DFT results

| compound | symmetry | system | functional | remark | result | experimental value |
|---|---|---|---|---|---|---|
| AlGa<sub>2</sub>In<sub>2</sub>P<sub>5</sub> | Cm, #8 | - | SevenNet-l3i5 (machine-learned potential) | - | isotropic shear modulus μ (Hill approximation) 37.42 GPa; polycrystalline Young's modulus (Hill) 93.90 GPa | - |
| thenardite (Na<sub>2</sub>SO<sub>4</sub>) | Fddd, #70 | (010) slab, film thickness 12.2 Å | DFT (LDA) | doubtful: it includes the strain energy of another functional's geometry | surface energy γ 0.53 J m-2 | - |
| Sn<sub>5</sub>CdO<sub>6</sub> | Pmm2, #25 | freestanding sheet, 2 ML | PBE+D3(BJ) | doubtful | ionization potential 3.73 eV | - |
| NbMoS<sub>4</sub> | P-6m2, #187 | - | PBE+D3(BJ) | - | N(E) within ~0.4 eV of E<sub>F</sub> 0.364 states/eV per atom | - |
| LaYGe<sub>2</sub>O<sub>7</sub> | C2, #5 | - | DFT-PBEsol | - | average distance d<sub>avg</sub> from Ge to the 4 nearest atoms 1.765 Å | - |
| V | Im-3m | (110) surface, 6.3 Å film | DFT-r2SCAN | - | E<sub>vac</sub> − E<sub>F</sub> 4.93 eV | V (Im-3m): work function 4.3 eV |
| tetragonal LaC<sub>2</sub>(110) | - | film thickness 13.8 Å | DFT-PBEsol | - | N(E) within ~0.2 eV of E<sub>F</sub> 0.310 states/eV per atom | - |
| SnSi<sub>4</sub>Ge<sub>5</sub> | Cm, #8 | Al<sub>Si</sub> defect (site 3 of 4), sublattice concentration 1/12 | GFN1-xTB (tight binding) | - | calculated largest eigenvalue gap in the neighborhood of the Fermi level 0.324 eV; calculated energy gap between occupied and unoccupied states 0.000 eV | - |
| Al<sub>10</sub>MoW | P312, #149 | Ga<sub>Al</sub> defect (site 4 of 5), sublattice concentration 1/30 | rSCAN | - | N(E) within ~0.4 eV of E<sub>F</sub> 0.183 states/eV per atom | - |
| AlIr | - | (110)-oriented slab, thickness of about 11 Å, with substitution of the outermost Al by Pt | DFT-PBEsol | doubtful | N(E) within ~0.2 eV of E<sub>F</sub> 0.547 states/eV per atom | - |
| Al<sub>4</sub>P<sub>3</sub>As | Amm2, #38 | neutral Al<sub>As</sub> defect, biaxially strained by -1% in the (001) plane, cell of 32 atoms | DFT-PBE | - | mean outward displacement of first-shell atoms from the defect site 0.088 Å; maximum host-atom displacement 0.280 Å | - |
| 3C-AlN(110) | - | film thickness 7.7 Å | PBE+D3 | - | calculated band-gap energy 2.37 eV | bulk AlN (zincblende, F-43m): band gap 5.34 eV |
| Co | Fm-3m | neutral Co vacancy, 27-atom cell | DFT-PBEsol | - | N(E) within ~0.4 eV of E<sub>F</sub> 1.149 states/eV per atom; spin polarisation of the electronic states near the Fermi level -63.55 %; total spin moment per cell 42.77 Bohr magnetons; highest spin moment of any atom 1.690 Bohr magnetons | - |
| sinoite (Si<sub>2</sub>N<sub>2</sub>O) | - | (010) slab, film thickness 8.3 Å | PBE+D4 | doubtful: it includes the strain energy of another functional's geometry | surface energy γ 2.27 J m-2 | - |
| GaIn<sub>2</sub>P<sub>3</sub>(100) | Imm2, #44 | film thickness 6.0 Å | DFT (LDA) | - | surface energy γ 0.88 J m-2 | - |
| rock-salt ZnO | Fm-3m, #225 | - | GW (G0W0 from PBE) | - | calculated band-gap energy 2.36 eV | ZnO (wurtzite, P63mc): band gap 3.37 eV |